Compound	Space group	Case	lab value	Functional	Remark	Result
Ho$_{2}$CN$_{2}$O$_{2}$	P-3m1, trigonal	external pressure of 5 GPa	-	DFT-PBEsol	-	largest spin moment on one atom 3.841 μB
CsRbCdNiF$_{6}$	F-43m, cubic	(111)-layered antiferromagnetic order	-	AM05	-	largest spin moment on one atom 1.639 μB
AgCrP2S6	P2/c	-2.4% uniaxial strain along [001]	-	DFT-HSE06	not the ground state	largest spin moment on one atom 2.867 μB
IrIn$_{2}$BiO$_{8}$	Cmmm, orthorhombic	+1.6% biaxial strain in (001), no Poisson relaxation	-	DFT-HSE06	-	largest spin moment on one atom 1.215 μB
manganese diselenide	P-3m1, trigonal	up-up-down spin configuration	MnSe2 (pyrite, Pa-3): ordered moment = 5 μB (for Mn)	DFT-HSE06	-	largest spin moment on one atom 3.641 μB
Ba$_{3}$FeTa$_{2}$O$_{9}$	P-3m1, trigonal	-3% isotropic strain within the (0001) plane	-	DFT-HSE06	-	largest spin moment on one atom 3.697 μB
VSnTiS$_{6}$	Cm, monoclinic	-	-	HSE06+D3(BJ)	-	largest spin moment on one atom 1.113 μB
KMnVF$_{6}$	P312, trigonal	-	-	EV93	-	largest spin moment on one atom 4.587 μB
C$_{6}$H$_{18}$Cr$_{2}$N$_{12}$	R-3, rhombohedral	uniaxially strained by +1.6% along [1-100], zero transverse strain	-	r2SCAN+rVV10	-	largest spin moment on one atom 2.699 μB; energy relative to the unstrained cell 0.240 meV/atom; uniaxial stress, positive in tension 0.461 GPa
antifluorite K2ReCl6	Fm-3m	+3% uniaxial strain along [001], other dimensions held	unstrained K2ReCl6 (Fm-3m): ordered moment = 2.6 μB (for Re, neutron diffraction)	DFT-PBEsol	not the ground state	largest spin moment on one atom 2.296 μB; energy relative to the unstrained cell 1.250 meV/atom; uniaxial stress, positive in tension 0.638 GPa
K2NiF4-type La$_{2}$NiO$_{4}$	-	-	La2NiO4 (P42/ncm): ordered moment = 1.7 μB (for Ni, roughly)	DFT-PBEsol	-	largest spin moment on one atom 1.195 μB
T-phase bismuth ferrite	-	uniaxial strain ε = +2.4% along [110]	unstrained BiFeO3 (perovskite, R3c): ordered moment = 3.7 μB (for Fe, neutron diffraction)	rev-vdW-DF2	-	largest spin moment on one atom 3.667 μB; energy relative to the unstrained cell 3.944 meV/atom; uniaxial stress, positive in tension 4.092 GPa
RbCrI$_{3}$	C2/m, monoclinic	-	-	DFT-r2SCAN	-	largest spin moment on one atom 3.834 μB
Mg$_{2}$V$_{3}$O$_{8}$	C2/m, monoclinic	+3% biaxial strain in (001), no Poisson relaxation	-	DFT-HSE06	-	largest spin moment on one atom 0.997 μB; energy relative to the unstrained cell 17.82 meV/atom; mean in-plane stress, positive in tension 8.954 GPa
LaCmBr3Cl3	P-6	+1.5% uniaxial strain along [11-20]	-	DFT-HSE06	-	largest spin moment on one atom 6.788 μB
BiVCl$_{6}$	R-3, rhombohedral	uniaxially strained by +2% along [0001], zero transverse strain	-	HSEsol	-	largest spin moment on one atom 1.881 μB
RuGaCl$_{6}$	R-3, rhombohedral	+3% isotropic strain within the (0001) plane	-	DFT-r2SCAN	-	largest spin moment on one atom 0.764 μB; energy relative to the unstrained cell 7.204 meV/atom; mean in-plane stress, positive in tension 1.719 GPa
RbUF$_{6}$	R-3, rhombohedral	-	-	PBEsol+SOC	-	largest spin moment on one atom 0.840 μB; largest orbital moment on one atom, in size 0.955 μB
Pb$_{4}$MnSe$_{2}$Te$_{3}$	I4mm, tetragonal	+2.4% isotropic strain within the (001) plane	-	TASK	not the ground state	largest spin moment on one atom 4.624 μB
CrPt$_{2}$In	P4/mmm, tetragonal	-	-	DFT-PBEsol	-	largest spin moment on one atom 3.482 μB
Li$_{4}$MnVP$_{3}$O$_{12}$	P1, triclinic	-	-	DFT-HSE06	-	largest spin moment on one atom 4.608 μB
Ni2GeO4	Fd-3m	-	ordered moment = 2.2 μB (spinel, for Ni, neutron diffraction)	LAK	-	largest spin moment on one atom 1.668 μB
manganese telluride	I-4m2, tetragonal	-	MnTe (NiAs type, P63/mmc): ordered moment = 5 μB (for Mn)	optB86b-vdW	-	largest spin moment on one atom 4.037 μB
LiMnBiO	Pmma, orthorhombic	-	-	DFT-HSE06	-	largest spin moment on one atom 3.737 μB
V$_{4}$O$_{9}$	Pnma, orthorhombic	uniaxial strain ε = +1% along [010]	-	DFT-HSE06	-	largest spin moment on one atom 0.823 μB
Mn2NiZnC	P4/mmm	spins 120° spiral	-	DFT-PBEsol	-	largest spin moment on one atom 1.961 μB; density of states within about 0.4 eV of the Fermi level 0.813 states/eV per atom
Ni3Pb	Pm-3m	on the lattice of Pd3Pb	-	DFT-r2SCAN	-	largest spin moment on one atom 0.613 μB
NaAgRuCl$_{6}$	P312, trigonal	-	-	DFT-PBEsol	-	largest spin moment on one atom 1.154 μB
TiMn$_{2}$Te$_{6}$	C2/m, monoclinic	shear strain of +1.5% between the [010] and [001] directions	-	DFT-HSE06	-	largest spin moment on one atom 3.823 μB
NaTbO2	R-3m	-	-	HLE17	-	largest spin moment on one atom 5.600 μB
ordered AmOBr$_{0.5}$Cl$_{0.5}$	P4mm, tetragonal	+1% isotropic strain within the (100) plane	-	DFT-r2SCAN	-	largest spin moment on one atom 6.020 μB
Cu$_{3}$TeF$_{8}$	C222, orthorhombic	same cell size and shape as Ag$_{3}$TeF$_{8}$	-	DFT-PBEsol	-	largest spin moment on one atom 0.369 μB